{"formula": "beta-RbCrCl3", "case": "(100) slab, 6.0 Å thick", "xc": "hybrid DFT (HSE06)", "remark": "not the ground state", "electron affinity (EA) [eV]": 1.9}
{"formula": "β-NaGaO2", "case": "(010) slab, 7.2 Å thick", "xc": "BEEF-vdW", "electron affinity (EA) [eV]": 3.6}
{"formula": "Br4 Cr1 Li1", "sg": "P2/m", "case": "2D sheet, 3 ML", "xc": "LDA+U", "electron affinity (EA) [eV]": 5.7}
{"formula": "As2 Mg2 Sr1", "sg": "P-3m1", "case": "(11-20) slab, 17.6 Å thick", "xc": "DFT (LDA)", "electron affinity (EA) [eV]": 3.3}
{"formula": "B1 Cd1 Li1 O3", "sg": "P-1", "case": "(001) slab, 5.5 Å thick", "xc": "r2SCAN+D4", "electron affinity (EA) [eV]": 2.8}
{"formula": "F1 H4 Na5", "sg": "C2/m", "case": "(100) slab, 9.7 Å thick", "xc": "DFT (r2SCAN)", "electron affinity (EA) [eV]": 1.8}
{"formula": "NaGeP", "sg": "P63mc", "case": "(10-10) surface, 12.5 Å film", "xc": "DFT-PBEsol", "electron affinity (EA) [eV]": 3.8}
{"formula": "Cd4 Pb1 Te5", "sg": "Imm2", "case": "(100) slab, 4.6 Å thick", "xc": "vdW-DF3-opt2", "electron affinity (EA) [eV]": 3.7}
{"formula": "Cs2 F6 K1 Ni1", "sg": "Fm-3m", "case": "(110) slab, 6.3 Å thick", "xc": "WC", "electron affinity (EA) [eV]": 4.2}
{"formula": "Ba2HgAsSb", "sg": "P21/m", "case": "(010) surface, 9.4 Å film", "xc": "hybrid DFT (HSE06)", "electron affinity (EA) [eV]": 2.8}
{"formula": "Ba1 O1", "case": "(10-10)-oriented slab, t ≈ 8 Å, outermost Ba atoms replaced with Sr", "xc": "rev-vdW-DF2", "electron affinity (EA) [eV]": 2.0}
{"formula": "H4 K2 Pt1", "sg": "P42/mnm", "case": "(100) slab, 13.9 Å thick", "xc": "DFT (r2SCAN)", "electron affinity (EA) [eV]": 1.6}
{"formula": "Cu1 O6 V2", "sg": "P-1", "case": "(110) slab, 6.4 Å thick", "xc": "DFT (r2SCAN)", "electron affinity (EA) [eV]": 6.4}
{"formula": "Hf1 O6 Si1 Sn2", "sg": "R3", "case": "2D sheet, 2 ML", "xc": "optB88-vdW", "remark": "doubtful", "electron affinity (EA) [eV]": 2.4}
{"formula": "In2 N4 Sc1 Y1", "sg": "I-4m2", "case": "(100) slab, 7.1 Å thick", "xc": "DFT-PBEsol", "electron affinity (EA) [eV]": 3.2}
{"formula": "Be1 Hg3 S4", "sg": "I-42m", "case": "(100) slab, 5.6 Å thick", "xc": "hybrid DFT (HSE06)", "electron affinity (EA) [eV]": 4.7}
{"formula": "Sc2Se3", "sg": "R-3m", "case": "sheet, 3 layers", "xc": "r2SCAN+rVV10", "electron affinity (EA) [eV]": 4.9}
{"formula": "Mo1 O3 Y1", "sg": "Pnma", "case": "(100) slab, 11.8 Å thick", "xc": "DFT (r2SCAN)", "remark": "not the ground state", "electron affinity (EA) [eV]": 3.0}
{"formula": "Cl6 Mn1 Sn1 Tl2", "sg": "R-3", "case": "(11-20) slab, 11.1 Å thick", "xc": "DFT-PBEsol", "remark": "not the ground state", "electron affinity (EA) [eV]": 3.8}
{"formula": "Be1 S2 Zn1", "sg": "I-42d", "case": "(110) slab, 7.2 Å thick", "xc": "DFT-PBEsol", "electron affinity (EA) [eV]": 3.3}
{"formula": "IrPTe", "sg": "Pbca", "case": "(001) surface, 18.3 Å film", "xc": "TASK", "electron affinity (EA) [eV]": 3.8}
{"formula": "wurtzite-derived ZnTiN2", "case": "(010) slab, 16.2 Å thick", "xc": "r2SCAN+rVV10", "electron affinity (EA) [eV]": 2.5}
{"formula": "Ba2Si", "sg": "Pnma", "case": "(001) surface, 10.0 Å film", "xc": "hybrid DFT (HSE06)", "electron affinity (EA) [eV]": 1.7}
{"formula": "F6 Ga1 Y1", "sg": "Fm-3m", "case": "(001) slab, 16.2 Å thick", "xc": "DFT (r2SCAN)", "electron affinity (EA) [eV]": 3.2}
{"formula": "Hf2 Pt2 S3 Se5", "sg": "Cm", "case": "2D sheet, 1 monolayer", "xc": "optB88-vdW", "remark": "doubtful", "electron affinity (EA) [eV]": 5.0}
{"formula": "Ag2 B1 Ga1 O4", "sg": "I-4", "case": "(100) slab, 4.8 Å thick", "xc": "DFT (r2SCAN)", "electron affinity (EA) [eV]": 3.8}
{"formula": "α-OsP4", "sg": "P21/c", "case": "(010) slab, 9.3 Å thick", "xc": "hybrid DFT (HSE06)", "electron affinity (EA) [eV]": 4.9}
{"formula": "O1 Sb1 Y1 Zn1", "sg": "P4/nmm", "case": "(100) slab, 8.1 Å thick", "xc": "DFT-PBEsol", "electron affinity (EA) [eV]": 2.7}
{"formula": "O4 Sc1 Ta1", "sg": "Pmn21", "case": "(100) slab, 3.9 Å thick", "xc": "DFT-PBEsol", "electron affinity (EA) [eV]": 2.8}
{"formula": "Ga3 In1 S1 Se3", "case": "neutral missing Se atom (next to 3 Ga) in a sheet, 48 atoms/cell", "xc": "PBEsol+D3(BJ)", "electron affinity (EA) [eV]": 4.5}
{"formula": "As2 K3 Na2 Rb1", "sg": "P3m1", "case": "(11-20) slab, 13.3 Å thick", "xc": "hybrid DFT (HSE06)", "electron affinity (EA) [eV]": 2.5}
{"formula": "MoTe2", "sg": "P-6m2", "case": "sheet, 2 layers", "xc": "hybrid DFT (HSE06)", "electron affinity (EA) [eV]": 3.7, "expt.": "MoTe2 (P63/mmc): electron affinity 4.14 eV (film, 5.6 nm, UPS valence edge combined with the Tauc gap)"}